Calculated properties

FeOCl-type TiNBr, uniaxially strained by -3% along [001] by PBE+D3(BJ) => volume 17.6 Å³/atom; vs experiment: unstrained TiNBr (Pmmn): volume = 18.26 Å³/atom (diffraction)
MoO₃, ultrathin sheet, in-plane εxx = εyy = +2.25% by HSE06@PBE => calculated smallest direct gap 4.539 eV
Sc2Ge2Te5 [P-3m1] by PBEsol0 => calculated band gap 1.66 eV
CoPdTe₄ [P2/m] by PET-OMat-S (machine-learned potential) => shear modulus (Hill average) 18.10 GPa, Young's modulus (Hill average) 47.86 GPa
LaBi₂O₄Cl [P4/mmm] by PBEsol => elastic Debye temperature 249.1 K
ordered HgS₀.₆Se₀.₄ [R3m], -1% biaxial strain parallel to (0001) by PW91 => energy relative to the unstrained cell 1.316 meV/atom, mean in-plane stress, positive in tension -0.750 GPa
Li₄NbO₄ [I4/m], uniaxially strained by +1.5% along [100] by MACE-MPA-0 (machine-learned potential) => energy relative to the unstrained cell 0.513 meV/atom, uniaxial stress, positive in tension 0.988 GPa
Ba₂SrTi₃O₉ [Pm] by r2SCAN => shortest distance from Ba to its first shell of neighbours 2.779 Å
ZrO2 [Pca21], -3% biaxial strain in the (001) plane by PBEsol => calculated smallest direct gap 3.730 eV; vs experiment: unstrained ZrO2 (monoclinic, P21/c): smallest direct gap = 5.3 eV (electron energy loss spectroscopy)
ThCoSn₄ [Cmcm] by r2SCAN => energy of formation -0.20 eV/atom
Co₃Ni₂Si₁₀ [Immm], -3% biaxial strain parallel to (001) by PBEsol => volume 12.1 Å³/atom
CsKMgS₂ [P-4m2] by PBE0@PBE => calculated band gap 3.82 eV